Calculated properties

| Compound | Symmetry | System | Theory | Remark | Result | measured |
|---|---|---|---|---|---|---|
| Ti₄RhPd | P4/mmm, No. 123 | neutral rhodium vacancy (VRh), 54-atom cell | r²SCAN | - | density of states N(E) averaged over approximately EF ± 0.4 eV 0.684 states/eV per atom | - |
| K₃HWOS₄ | Pmn2₁, No. 31 | tungsten-site tantalum (TaW), 1 in 4 | PBEsol | doubtful: the smearing may have much effect on the result | total spin moment ms of the cell 0.926 Bohr magnetons; maximum local spin moment 0.151 Bohr magnetons | - |
| Cu₂ZnSiSe₂Te₂ | Fmm2, No. 42 | - | PET-OMAD-S (machine-learned potential) | - | volume per atom 23.4 Å^3/atom | - |
| KHg₂AlS₄ | I222, No. 23 | (100) surface plane, 12.8 Å film | LDA | doubtful: it includes the strain energy of another functional's geometry | surface energy γ 0.52 J m-2 | - |
| Ta₅Pd | Cmmm, No. 65 | (100) surface plane, 9.2 Å film | SevenNet-l3i5 (machine-learned potential) | - | surface energy γ 1.62 J m-2 | - |
| YFe₂O₄ | C2/m, No. 12 | neutral oxygen vacancy (VO) (next to 1 Fe), 28-atom cell | r²SCAN | doubtful: a label or description may not fit the structure that was computed | mean radial displacement of the defect's first coordination shell (positive outward) 0.173 Å; maximum host-atom displacement 2.677 Å | - |
| YScO₄ | Cm, No. 8 | (010) surface plane, 8.9 Å film | HISS | doubtful: it includes the strain energy of another functional's geometry | surface energy γ 1.40 J m-2 | - |
| NaFeAlH₆ | P312, No. 149 | neutral fluorine interstitial defect (Fᵢ), 72-atom cell | LDA | - | total spin moment ms of the cell 1 Bohr magnetons | - |
| Ti₄Nb₃ | I4/mmm, No. 139 | (110) surface plane, 9.2 Å film | r²SCAN | - | ⟨dNN⟩ 2.704 Å; slab thickness d between the centres of the outermost atoms 6.884 Å; shortest interatomic distance d_min 2.675 Å | - |
| Hf3TiO8 | Pm | Nb substituting for Hf (site 3 of 3), 1 in 12 | PBEsol | - | total spin moment ms of the cell 1 Bohr magnetons; maximum local spin moment 0.298 Bohr magnetons | - |
| CaIr₂Zn₄ | I4/mmm, No. 139 | (101) surface plane, 4.1 Å film | r²SCAN | - | density of states N(E) averaged over approximately EF ± 0.2 eV 0.452 states/eV per atom | - |
| YBiC3N6 | R3c | - | CAM-B3LYP | - | calculated energy gap 6.65 eV | - |
| MgLa4Zn | P4/mmm | neutral Mg-on-Zn antisite, 24-atom cell, from the pure elements | PBEsol | - | E_f 0.52 eV | - |
| Ca2SnBiO6 | R3 | neutral Bi-on-Ca antisite (site 2 of 2), 30-atom cell, from the pure elements | r2SCAN+SOC | - | E_f 4.16 eV | - |
| AlGaO2 | Imm2 | - | r²SCAN | doubtful: the cell and its end members may not have kept one structure | formation energy referenced to the Immm phases of GaO and AlO -59.59 meV/atom | - |
| GdPdSb | - | (10-10) slab, about 8 Å thick, with Ni for the outermost Pd | HSE03 | - | ionization potential 4.60 eV | - |
| Ta₂Se₃ | P2₁/m, No. 11 | - | PBEsol | - | density of states N(E) averaged over approximately EF ± 0.4 eV 0.379 states/eV per atom | - |
| Ga₆NP₃As₂ | Pm, No. 6 | neutral arsenic vacancy (VAs) (site 1 of 2), 24-atom cell | HSE06 | doubtful | total spin moment ms of the cell 0.000 Bohr magnetons; maximum local spin moment 0.000 Bohr magnetons | - |
| Zr₃InN₂ | P6₃/mmc, No. 194 | neutral zirconium-on-indium antisite defect (ZrIn), 36-atom cell | HSE06 | - | density of states N(E) averaged over approximately EF ± 0.4 eV 0.329 states/eV per atom | - |
| Tl₂PtCl₄Br₂ | I4/mmm, No. 139 | (101) surface plane, 22.8 Å film | PBEsol | - | surface energy γ 0.06 J m-2 | - |
| CoCrP₂ | P2₁/m, No. 11 | - | LDA | doubtful: it includes the strain energy of another functional's geometry | E_form -0.71 eV/atom | - |
| La₃RhAl₃Ge₂ | P-62m, No. 189 | - | PBEsol | - | lowest optical phonon frequency at Γ (imaginary shown as negative) 86.47 1/cm | - |
| Y₂Pd₂Ga | P4/mbm, No. 127 | neutral palladium-on-gallium antisite defect (PdGa), 30-atom cell | HSE06 | - | density of states N(E) averaged over approximately EF ± 0.4 eV 0.454 states/eV per atom | - |
| TaCr₂ | Fd-3m, No. 227 | tantalum-site cobalt (CoTa), 1 in 8 | TM | doubtful: it includes the strain energy of another functional's geometry | substitution energy 1.72 eV | - |
| ZrCoGa2 | Cmcm | neutral N interstitial, 32-atom cell, from the pure elements | r²SCAN | - | E_f 0.20 eV | - |
| fergusonite YNbO₄ | - | yttrium-site lanthanum (LaY), 1 in 8 | RS-DDH | - | calculated max. energy gap near EF 5.797 eV; calculated energy gap between occupied and unoccupied states 5.797 eV | undoped YNbO4 (monoclinic fergusonite, C2/c): band gap 4.55 eV (powder, UV-vis diffuse reflectance) |
| Cd4ZnTe5 | Cm | (010) surface, 9.0 Å film | PBEsol | - | electron affinity (EA) 3.77 eV | - |
| Pd3AgSe6 | R3 | Te substituting for Se (site 1 of 2), 1 in 24 | N12 | doubtful: it includes the strain energy of another functional's geometry | substitution energy -0.08 eV | - |
| Sn₃S₃Se₂Te | Cm, No. 8 | 2D sheet, 1 layer | HSE12s+SOC | - | calculated energy gap 0.61 eV | - |
| Ir4CoAl5 | P4/mmm | Fe substituting for Co, 1 in 4 | PBEsol | - | substitution energy 0.21 eV | - |
| SrCu₃Si₂ | P6₃/mmc, No. 194 | (10-10) surface plane, 3.5 Å film | vdW-DF-cx | doubtful: it includes the strain energy of another functional's geometry | surface energy γ 1.55 J m-2 | - |
| BaIrSO | P2₁/m, No. 11 | - | vdW-DF-cx | - | E_form -1.49 eV/atom | - |